Computed values

La<sub>8</sub>CuSn<sub>2</sub> (space group No. 2), In<sub>Sn</sub>, substitution level 1/6 by BEEF-vdW -> mean density of states in a window of roughly ±0.4 eV centred on E<sub>F</sub> 1.266 states/eV per atom
Ca<sub>2</sub>Pd<sub>9</sub>Sb<sub>4</sub> (space group No. 164), Pd<sub>i</sub> (q = 0), supercell size: 45 atoms, reference: pure elements by optB88-vdW (remark: doubtful: it includes the strain energy of another functional's geometry) -> E<sub>f</sub> -0.23 eV
Fe<sub>2</sub>PdNi (space group No. 139) by rMS-RPBEl -> mean density of states in a window of roughly ±0.2 eV centred on E<sub>F</sub> 0.573 states/eV per atom, ⟨v<sub>F</sub>⟩ 4.859 10⁵ m/s, electron spin polarization in an energy window around E<sub>F</sub> -53.05 %, largest atomic spin magnetic moment 2.896 μB
K<sub>3</sub>YB<sub>2</sub>O<sub>6</sub> (space group No. 58), Cl<sub>O</sub> (site 2 of 2), substitution level 1/24 by DFT-PBEsol (remark: doubtful) -> net magnetic moment of the simulation cell (spin only) 0.250 μB, largest atomic spin magnetic moment 0.007 μB
Mg<sub>2</sub>Sn<sub>3</sub>ZnO<sub>6</sub> (space group No. 6), V<sub>Mg</sub> (q = 0) (site 1 of 2), cell size N<sub>atoms</sub> = 24 by optPBE-vdW -> calculated largest E<sub>g</sub> near the Fermi energy 1.402 eV, calculated gap between the highest occupied and lowest unoccupied levels 0.000 eV
Ba4PdZn3 (space group Pmm2), neutral Pd vacancy, 32-atom cell by DFT-r2SCAN -> maximum atomic displacement in the host lattice 0.181 Å
TaMo<sub>6</sub> (space group No. 148), Zr<sub>Ta</sub>, substitution level 1/5 by DFT-PBEsol -> mean density of states in a window of roughly ±0.4 eV centred on E<sub>F</sub> 0.556 states/eV per atom
NbTe4W (space group Cm, monoclinic) by r2SCAN+rVV10 -> mean density of states in a window of roughly ±0.2 eV centred on E<sub>F</sub> 0.473 states/eV per atom
HfZr<sub>3</sub>Se<sub>6</sub>Te<sub>2</sub> (space group No. 156) by SCAN+rVV10 -> mean density of states in a window of roughly ±0.4 eV centred on E<sub>F</sub> 0.199 states/eV per atom
Y2Ag2S2TeSe (space group P1) by MACE-MPA-0+D3(BJ) (machine-learned potential) -> transverse wave speed c<sub>T</sub> in a polycrystalline solid 2.128 km s⁻¹, Debye temperature from elastic constants 247.4 K
Sr<sub>6</sub>MgAg(100) (space group No. 139), 5.7 Å thick film by DFT-r2SCAN -> average nearest-neighbor distance 3.465 Å, slab thickness between the outermost nuclei 3.116 Å, minimum interatomic distance 3.107 Å
Co<sub>3</sub>Si (space group No. 194), Nb<sub>Co</sub>, substitution level 1/18 by TM (remark: doubtful: it includes the strain energy of another functional's geometry) -> ΔE<sub>sub</sub> 0.30 eV
Ag<sub>2</sub>TeI<sub>4</sub>(100) (space group No. 87), 8.0 Å thick film by N12-SX -> electron affinity (EA) 4.20 eV
cubic SrTiO<sub>3</sub> (space group No. 221), Hf<sub>Sr</sub>, substitution level 1/8 by DFT-r2SCAN (remark: doubtful: the cell's symmetry or starting geometry may have kept it from a lower structure) -> unit cell dimension a 3.893 Å, average distance from the dopant site to its 12 nearest neighbors 2.598 Å, relative change in mean atomic volume -1.038 %
TaRhNiZn (space group No. 119) by PET-OMat-S (machine-learned potential) -> cell volume per atom 14.0 Å³/atom
AuCu<sub>7</sub>Sn<sub>8</sub> (space group No. 164), V<sub>Cu</sub> (q = 0) (site 4 of 4), cell size N<sub>atoms</sub> = 48 by AM05 -> mean density of states in a window of roughly ±0.4 eV centred on E<sub>F</sub> 0.350 states/eV per atom
SrAg<sub>4</sub>(100) (space group No. 139), 4.3 Å thick film by HISS+SOC -> valence band maximum below the vacuum level 3.89 eV
SrPd<sub>2</sub>GaSi (space group No. 129), V<sub>Pd</sub> (q = 0) (4-fold site), supercell size: 40 atoms, reference: pure elements by MS0 (remark: doubtful: it includes the strain energy of another functional's geometry) -> E<sub>f</sub> 2.17 eV
AgC4N3 (silver(I) tricyanomethanide) (space group Ima2), Be at the Ag position, 1 in every 4 substituted by r2SCAN+D3(BJ)-ATM -> net magnetic moment of the simulation cell (spin only) 1 μB, largest atomic spin magnetic moment 0.090 μB
HfPo(10-10) (space group No. 194), 6.4 Å thick film by DFT-PBEsol (remark: doubtful: the cells may differ in a second way, such as a distortion that only some of them made, so their differences needn't come from the stated change) -> electron work function 3.72 eV
Zr<sub>6</sub>B<sub>2</sub>CS<sub>3</sub>(100) (space group No. 12), 7.5 Å thick film by PET-OMat-S (machine-learned potential) -> surface energy σ 1.08 J/m²
Ti<sub>2</sub>NbB<sub>4</sub> (space group No. 71), V<sub>B</sub> (q = 0) (3-fold site), cell size N<sub>atoms</sub> = 35 by DFT-r2SCAN -> mean density of states in a window of roughly ±0.4 eV centred on E<sub>F</sub> 0.342 states/eV per atom
Al4CN2O (space group I-42m), neutral C vacancy, 40-atom cell by DD-RSH-CAM -> calculated largest E<sub>g</sub> near the Fermi energy 2.151 eV, calculated gap between the highest occupied and lowest unoccupied levels 1.426 eV, net magnetic moment of the simulation cell (spin only) 2 μB, largest atomic spin magnetic moment 0.117 μB
Ir (space group No. 166) by MEAM (force field) -> cell volume per atom 14.2 Å³/atom [expt.: Ir (Fm-3m): volume = 14.15 Å³/atom (diffraction)]
YScHf<sub>2</sub>P<sub>4</sub> (space group No. 10), N<sub>i</sub> (q = 0), supercell size: 32 atoms, reference: pure elements by DFT-r2SCAN -> E<sub>f</sub> 0.78 eV
HfTi<sub>2</sub>C(100) (space group No. 65), 4.6 Å thick film by DFT-PBEsol -> mean density of states in a window of roughly ±0.2 eV centred on E<sub>F</sub> 1.349 states/eV per atom
La<sub>2</sub>YScO<sub>6</sub>(010) (space group No. 14), 11.8 Å thick film by DFT-PBEsol -> valence band maximum below the vacuum level 5.41 eV
Sc<sub>2</sub>InAlN<sub>4</sub> (space group No. 99) by AK13 -> calculated largest E<sub>g</sub> near the Fermi energy 0.832 eV, calculated gap between the highest occupied and lowest unoccupied levels 0.832 eV
Ta<sub>2</sub>Co (space group No. 140), Nb<sub>Ta</sub>, substitution level 1/16 by BEEF-vdW -> mean density of states in a window of roughly ±0.4 eV centred on E<sub>F</sub> 0.957 states/eV per atom
LaZrAs (space group No. 129), V<sub>Zr</sub> (q = 0), supercell size: 24 atoms, reference: pure elements by DFT-PBEsol -> E<sub>f</sub> 1.54 eV
Nb<sub>15</sub>In (space group No. 221) by SOGGA -> mean density of states in a window of roughly ±0.4 eV centred on E<sub>F</sub> 1.133 states/eV per atom
Hg<sub>3</sub>SSe<sub>2</sub> (space group No. 36) by PET-OMat-S+D3(BJ) (machine-learned potential) (remark: without LO-TO splitting) -> highest Γ-point phonon frequency 255 cm^-1